DFT results

At the a search for surface states (r²SCAN) level, orthorhombic Al2GaSi2As3 [Pmn21, #31] shows a computed energy depth to which empty surface states extend into the bandgap of 0.29 eV, a computed energy by which filled surface states extend into the bandgap of 0.00 eV and a computed energy range of the band gap covered by surface states of 0.29 eV.

At the r2SCAN meta-GGA level, rock-salt LaN shows a V/N of 18.7 A^3/atom. In the lab, LaN (Fm-3m) shows a volume of 18.50 Å³/atom (diffraction).